Computed values

CdMgZn2O4 (Pm, monoclinic) was studied in MACE-MPA-0 (machine-learned potential), where its speed of sound (shear waves, polycrystal) equals 2.495 km/s and its Debye temperature derived from elastic moduli equals 352.4 K.
Within r2SCAN meta-GGA, SnSi3C4 (P3m1, trigonal) is found to have a theoretical VBM–CBM gap of 1.36 eV.
the FeCo2Ni(110) surface (P4/mmm, tetragonal) (3.5 Å thin film) was studied in DFT (PBEsol), where its E_vac − EF equals 4.76 eV.
Within rSCAN, an atomically thin sheet of MoTeSe is found to have an electronic density of states near the Fermi level (within about 0.4 eV) of 0.251 states/eV per atom.
Within PET-OMAD-S+D3(BJ) (machine-learned potential), Cd2PI (P3m1, trigonal) is found to have a cell volume per atom of 29.4 Å³/atom.
the CuPt-ordered In2PAs(11-20) surface (6.3 Å thin film) was studied in DFT-LDA, where its CBM depth below vacuum equals 4.67 eV.
Within DFT (PBEsol), a sheet of Y4C4I3Br is found to have a theoretical VBM–CBM gap of 0.00 eV.
Within MACE-MPA-0 (machine-learned potential), MnAsPO6 (P312, trigonal) is found to have a cell volume per atom of 10.4 Å³/atom.
A neutral Zn interstitial in MgZn3O4 (P3m1, trigonal) (supercell size: 32 atoms, reference: pure elements) was studied in DFT (PBE), where its E_f equals 3.66 eV.
InGa3N4 (P-43m, cubic) was studied in PET-MAD-S 1.6 (machine-learned potential), where its Voigt–Reuss–Hill shear modulus equals 92.07 GPa, its E_Hill equals 235.0 GPa, its mixing enthalpy with respect to F-43m GaN and F-43m InN equals 44.93 meV atom⁻¹, its ν_VRH equals 0.276, its empirical Vickers hardness estimate equals 13.90 GPa and its aggregate compressional wave velocity VP equals 6.827 km/s.
Within TPSS, a sheet of InSe (R3m) (3 layers) is found to have a theoretical VBM–CBM gap of 0.95 eV. Measurements on InSe (layered, R3m) find a band gap of 1.25 eV (few layers, 300 K, photocurrent spectroscopy).
Within r2SCAN meta-GGA, a Cl atom occupying an O lattice site (4-fold site) in Na2Zn2O3 (P4_32_12, tetragonal) (1 in every 12 substituted) is found to have a substitution energy E_sub of 2.30 eV.
A neutral Lu vacancy defect in B2 MgLu (supercell size: 32 atoms, chemical potential limit: Mg-rich) was studied in PET-MAD-S 1.6 (machine-learned potential), where its E_f equals 1.43 eV.
Within DFT-LDA, Sb substituting for S in In3GaSe3S (P3m1) (under -3% of biaxial strain in the (0001) plane (on the ordered crystal's own axes), 1 in 4) (remark: doubtful) is found to have a total spin magnetic moment of the cell of 0.292 Bohr magnetons and a largest on-site spin moment of 0.046 Bohr magnetons.
Within revPBE+D3, a neutral O vacancy defect (site 2 of 3) in θ-Al2O3 (C2/m, monoclinic) (supercell size: 30 atoms, chemical potential limit: Al-rich) (remark: doubtful: it includes the strain energy of another functional's geometry) is found to have an E_f of 1.30 eV.
A neutral Li interstitial defect in CGeSi14 (P-4m2, tetragonal) (supercell size: 32 atoms, reference: pure elements) was studied in DFT (PBEsol), where its E_f equals -0.01 eV.